Simulation summary

formula	symmetry	system	method	remark	calculated band gap [eV]	experiment
Ga2CS	I-42d	-3.6% biaxial strain in the (100) plane	HSEsol	-	2.13	-
Ba2SrTiSn2O9	P-3m1	-	HSE06 hybrid DFT	-	4.63	-
In4GaP2Sb3	R3m	-1% biaxial strain in the (0001) plane	HSE06 hybrid DFT	-	0.00	-
ZnSe	P42/mnm	-	HSE06 hybrid DFT	-	2.57	ZnSe (F-43m): band gap = 2.82 eV
La3Si2N3O4	I-4m2	-	DFT (PBEsol)	-	1.11	-
TiTaWAg	P4mm	on the lattice of TiTaWRu	HSE06 hybrid DFT	-	0.00	-
CuNiSn4	P4/mmm	-	r²SCAN+rVV10	-	0.00	-
Zr2AuAg	Pmm2	-	DFT (PBEsol)	-	0.00	-
NbCu2Pt	P4/mmm	on the lattice of NbRu2Pt	r2SCAN meta-GGA	-	0.00	-
In6AlP4As3	R3m	-	DSH+SOC	-	1.10	-
KNaCa2Cl2Br4	Amm2	-	DFT (PBEsol)	-	4.38	-
NbWMo4	P-1	-	r²SCAN+SOC	-	0.00	-
M-type LuTaO4	C2/c	-	optB88-vdW	-	4.13	-
PtS	P42/mmc	+2% uniaxial strain along [100], other dimensions held	GW (G0W0 from r²SCAN)	-	1.27	PtS (tetragonal, B17, P42/mmc): band gap = 0.64 eV (polycrystal, thermal gap, p-type)
Rb2ZrBr6	Fm-3m	-	r²SCANh	-	3.77	-
In2Te5(I)	-	-	DD-RSH-CAM	-	1.28	-
MgCdZn5Te7	R3m	-	HSE06 hybrid DFT	-	2.00	-
TaRh5	P-62m	-	r²SCAN+SOC	-	0.00	-
HfPtS3Se	Cm	-	DSH	-	1.14	-
Zn2OSe	P3m1	at 1 GPa	r²SCAN+D3(BJ)	-	0.00	-
TiNb5	Cmmm	at 5 GPa	HSE06 hybrid DFT	-	0.00	-
GaAl6As7	I-4m2	-	mTASK	-	2.66	-
Rb2CaMgAs2	P-4m2	-	r2SCAN meta-GGA	-	1.59	-
Cd3Zn2S5	R3m	-	HSE06 hybrid DFT	-	2.32	-
BaCa2Zn2	Cmmm	-	HSE06 hybrid DFT	-	0.00	-
ScVO4	P2/c	-0.8% uniaxial strain along [010]	r²SCANh	-	3.06	unstrained ScVO4 (I41/amd): optical gap = 3.49 eV (77 K, lowest band of the luminescence excitation spectrum)
GaVO4	I41/a	-	HSE06 hybrid DFT	doubtful: it relaxed to a cell whose proportions differ from the given one's by over 8%	4.05	-
Ba3Ca2Bi2O2	P-4m2	on the lattice of Sr3Ca2Bi2O2	HSE06 hybrid DFT	-	0.83	-
PtCu2Al	I-4m2	on the lattice of PtNi2Al	r2SCAN meta-GGA	-	0.00	-
InAl3As4	I4/mmm	-	HSE06 hybrid DFT	-	0.00	-
Zr3ScFe2Pd2	I4mm	-	DFT (PBEsol)	-	0.00	-
γ-GeTe	-	+3% biaxial strain in the (001) plane, other dimensions held	rVV10	-	0.81	unstrained GeTe (distorted rock salt, R3m): band gap = 0.6 eV